Task: estimate the v2-sregTM result for a (11-20)-oriented CaPdCuZn surface [R3m] (8.5 Å thick).
Answer: computed band-gap energy 0.00 eV

Task: estimate the HSE06+D3(BJ) result for ZnIn2Se4 [P3m1].
Answer: computed band-gap energy 0.75 eV
Experiment gives ZnIn2Se4 (phase not stated) a band gap of 1.82 eV (single crystal, photoelectric measurements).

Q: What does DFT-LDA give for a (110) film of YAuCuIn (about 10 Å thick, with Ag for the outermost Au)?
A: The computed band-gap energy is 0.00 eV.

Q: What does MS2 give for Al2Ga3Sb3Se3 [Pmm2]?
A: The computed band-gap energy is 0.46 eV.

Q: What does BLYP give for HfBi2 [P4/nmm]?
A: The computed band-gap energy is 0.00 eV.

Q: What does HSE06 hybrid DFT give for WNbSi2P2 [P4mm]?
A: The computed band-gap energy is 0.00 eV.

Q: What does DFT (PBEsol) give for the (110) surface of Ca5PdAg4 [P4/mmm] (5.1 Å film)?
A: The computed band-gap energy is 0.00 eV.

Q: What does HSE06 hybrid DFT give for a (1 0 1)-oriented Mg3Au2In surface [P4/mmm] (12.5 Å thick)?
A: The computed band-gap energy is 0.00 eV.

Task: estimate the HISS+SOC result for the (101) surface of Sc3Ir2Sn [P4/mmm] (9.0 Å film).
Answer: computed band-gap energy 0.00 eV

Task: estimate the HSE06 hybrid DFT result for La5P4As [Immm] (remark: doubtful: the gap is so narrow that the bands may be crossed or inverted).
Answer: computed band-gap energy 0.11 eV

Task: estimate the TM result for InGeTe3 [R-3].
Answer: computed band-gap energy 0.82 eV

Q: What does r2SCAN meta-GGA give for a (0001)-oriented TaRh3 surface [P6_3/mmc] (6.6 Å thick)?
A: The computed band-gap energy is 0.00 eV.

Q: What does HISS give for a (11-20)-oriented CdSnS2 surface [P6_3mc] (10.2 Å thick)?
A: The computed band-gap energy is 2.38 eV.

Q: What does v2-sregTM give for a (100) surface slab of Ta4Co5 (t_film ≈ 12 Å, surface ∥ parent {110}_cubic, outermost Co → Rh)?
A: The computed band-gap energy is 0.00 eV.

Task: estimate the HSEsol result for a (001) surface slab of TiTa2W8 (approximately 14 Å thick, indexed in the ordered unit cell, with Nb on the outermost W sites).
Answer: computed band-gap energy 0.00 eV

Task: estimate the HISS result for a (0 1 0)-oriented V2CuGa surface [P2_1/m] (4.7 Å thick).
Answer: computed band-gap energy 0.00 eV

Q: What does WC give for the (11-20) surface of Sc4Pd2AuIn [R-3m] (11.8 Å film)?
A: The computed band-gap energy is 0.00 eV.

Q: What does r2SCAN meta-GGA give for a (0 0 1)-oriented Au5Cu2 surface [C2/c] (10.8 Å thick)?
A: The computed band-gap energy is 0.00 eV.

Q: What does HSE06 hybrid DFT give for a (0 0 1)-oriented Ta2Cr surface [I4/mmm] (14.5 Å thick)?
A: The computed band-gap energy is 0.00 eV.

Task: estimate the PBEsol+DMFT result for Sc2Mn2Ga2C [C2/m].
Answer: computed band-gap energy 0.00 eV

Q: What does r2SCAN meta-GGA give for HfPdCuIn [F-43m]?
A: The computed band-gap energy is 0.00 eV.

Q: What does r2SCAN meta-GGA give for the (101) surface of Li2GeF6 [P42/mnm] (8.1 Å film)?
A: The computed band-gap energy is 7.44 eV.

Q: What does mBEEF give for ordered Hg0.2Zn0.8S0.4Se0.6 [Cm]?
A: The computed band-gap energy is 1.40 eV.

Q: What does DFT (PBEsol) give for PtAgBi2 [P-3m1]?
A: The computed band-gap energy is 0.00 eV.

Task: estimate the HISS result for a (10-10)-oriented Fe5Sn surface [P-3m1] (10.6 Å thick).
Answer: computed band-gap energy 0.00 eV

Task: estimate the HSE06 hybrid DFT result for YAl [Cmcm].
Answer: computed band-gap energy 0.00 eV

Q: What does r2SCAN meta-GGA give for Cu2FeSiSe4 [Fmm2] (remark: not the ground state)?
A: The computed band-gap energy is 0.45 eV.

Task: estimate the N12 result for the (10-10) surface of BaMg2 [P63/mmc] (11.3 Å film).
Answer: computed band-gap energy 0.00 eV

Q: What does optB88-vdW give for a (11-20)-oriented CoNi2InSb surface [P-6m2] (8.2 Å thick)?
A: The computed band-gap energy is 0.00 eV.

Task: estimate the HSE06 hybrid DFT result for hexagonal perovskite Ba5Nb4O15.
Answer: computed band-gap energy 4.27 eV
Experimentally, it has a band gap of 3.91 eV (powder, diffuse reflectance onset).

Q: What does HSE06 hybrid DFT give for a (1 0 0)-oriented HfSe surface [I4_1md] (7.0 Å thick)?
A: The computed band-gap energy is 0.00 eV.

Task: estimate the evGW0@r²SCAN result for ordered Mg2Si0.25Sn0.75 [Pm-3m].
Answer: computed band-gap energy 0.38 eV